According to r²SCAN, orthorhombic Ca2HNi9Zn (Cmm2) has a density of 6.73 g/cc, an energy relative to competing phases of 44 meV per atom, a cohesion energy of 3.96 eV/atom and a N(E_F) of 0.68 per eV per atom.
At the r2SCAN+rVV10 level, Rb2PtI4Cl2 (I4/mmm) shows a magnetic moment per atom of 0.00 μB/atom.
According to PBE, cubic Cs2F6Si (Fm-3m) has a magnetic moment per atom of 0.00 μB/atom.
According to HSE06, Rb5AuSn4 (I-4) has a calculated band gap E_g of 1.04 eV.
According to r2SCAN+U, hexagonal As3LaMn3Na3O15 (P63/m) has a ΔE_f of -2.12 eV/atom.
According to HSE06, BaHCl (P4/nmm) has a magnetic moment per atom of 0.00 μB/atom.
At the r²SCAN level, SbAsO4 (P21/m) shows a calculated band gap E_g of 3.84 eV.
According to r²SCAN, triclinic AlAsCrO7 (P1) has a ΔE_f of -1.94 eV/atom.
According to r²SCAN, orthorhombic RuSeSn (Pmn21) has an atomic volume of 19.6 Å³ per atom.
According to an independent-particle absorption spectrum (r2SCAN, shifted to HSE06's gap), orthorhombic AgSTl (Pnma) (gap: HSE06, wavelength: 589, thickness: 500) has a calculated absorption onset relative to the band gap of 0.24 eV, a refractive index at a wavelength of 589 nm of 3.92 and a refractive-index anisotropy at 589 nm of 0.183.
According to r²SCAN, tetragonal LiMnO2 (I41/amd) has an atomic volume of 8.7 Å³ per atom. Experiment gives LiMnO2 (Pmmn) a volume of 9.23 Å³/atom (diffraction).
At the r²SCAN level, triclinic AgCs2F11Sb (P1) shows a density of 4.26 g/cc, an energy relative to competing phases of 36 meV per atom and a cohesion energy of 3.35 eV/atom.